rhombohedral S2TlTm [R-3m] was studied in r²SCAN+rVV10, where its volume per atom equals 25 Å³/atom.
Within r2SCAN, the tetragonal Fe3Ni (102) surface [P4/mmm] is found to have a surface energy γ of 2.4 J/m².
Within r²SCAN+rVV10, tetragonal thallium gallium ditelluride (TlGaTe2) [I4/mcm] is found to have a computed band gap Eg of 0.7 eV. As measured, it has a band gap of 0.84 eV (thermal gap from electrical transport).
Within r2SCAN, the (100) surface of Be2GeO4 [P21/c] is found to have an E_vac − E_VBM of 8.1 eV.
tetragonal Al4Mg [I4/mmm] was studied in r²SCAN, from the Fermi surface, where its mean plasma frequency equals 9.56 eV.
Within r²SCAN+rVV10, rhombohedral O6PbRe2 [R-3m] is found to have an elastic shear modulus of 63 GPa and a Young modulus of 160 GPa.
orthorhombic BiO4Sr2 [Pbam] was studied in r2SCAN, where its elastic shear modulus equals 48 GPa and its Young modulus equals 124 GPa.
tetragonal As4S8Si [I-4] was studied in r²SCAN+rVV10, where its compression modulus equals 19 GPa.
Within r²SCANh, of the electrons alone, at long wavelengths, chalcopyrite AgGaS2 [I-42d] is found to have a linear birefringence of 0.057 and an optical refractive index of 2.407. Measurements on it find a size of the birefringence of 0.053 (single crystal, negative uniaxial) and a refractive index of 2.4 (chalcopyrite).
wurtsalt N2ZnZr was studied in r2SCAN, where its net magnetization equals 0.0 μ_B/atom.
Within Boltzmann equation in PET-MAD, on a structure that the potential relaxed and DFT didn't, tetragonal GeIn2N4Zn [I-42m] (temperature: 300, grain: 20) is found to have a direction-averaged κL for 20 nm grains at 300 K from the phonon BTE with an MLIP of 6.40 W/(m K).
HP-Bi2O3 [P31c] was studied in DD-RSH-CAM with spin-orbit coupling, where its computed DD-RSH-CAM Eg(min. direct) − Eg(fundamental) equals 0.00 eV.
Within HSE06, of the electrons alone, at long wavelengths, tetragonal FN3Ra [P4/nmm] is found to have a linear birefringence of 0.292 and an optical refractive index of 1.625.
Within phonons at Γ and the response to a field (r²SCAN+rVV10), cubic Au3Bi4La3 [I-43d] (temperature: 300, bands: hse06, carriers: holes, doping: 19) is found to have a static dielectric constant εs (AMSET input) of 33.8 and an effective phonon energy for polar optical scattering of 12 meV.
cubic Ac2HgPd [Fm-3m] was studied in r2SCAN, where its density equals 10.48 g/cm3, its ΔE vs. competing phases equals 89 meV/atom, its cohesive energy equals 3.51 eV atom⁻¹ and its DOS(EF) equals 0.61 per eV per atom.
tetragonal GaLa2O2Pd5 [I4/mmm] was studied in r2SCAN, where its elastic shear modulus equals 26 GPa and its Young modulus equals 72 GPa.
Si2O(O2)3 [R-3m] was studied in HSE06, on the structure from r²SCAN, of the electrons alone, at long wavelengths, where its birefringence at the HSE06 level equals 0.136 and its n (HSE06) equals 1.406.
Within r2SCAN, CoBe6 [R-3] is found to have a density of 3.21 g/cm3, a ΔE vs. competing phases of 96 meV/atom, a cohesive energy of 3.97 eV atom⁻¹ and a DOS(EF) of 0.25 per eV per atom.
Within PBEsol, LiMgAl6 [Fm-3m] is found to have a formation enthalpy of 0.0 eV atom⁻¹.
CaYbSi [F-43m] was studied in HSE06, where its computed smallest direct gap equals 0.63 eV.
tetragonal GeMg [P4/mmm] was studied in PBEsol, where its net magnetization equals 0.0 μ_B/atom.
trigonal Ag2PbTe2 [P-3m1] (gap: HSE06, wavelength: 365, period: 100, width: 30, height: 150) was studied in Meep, on r²SCAN with the gap of HSE06, where its wire-grid PER at 365 nm equals 36.9 dB and its WGP transmission T (λ = 365 nm) equals 66 %.
Within PBEsol, BaBeGe [P63/mmc] is found to have a net magnetization of 0.0 μ_B/atom.
Within HSE06, cubic Cu6P12SSi6Sn4 [I-43m] is found to have a computed smallest direct gap of 1.29 eV.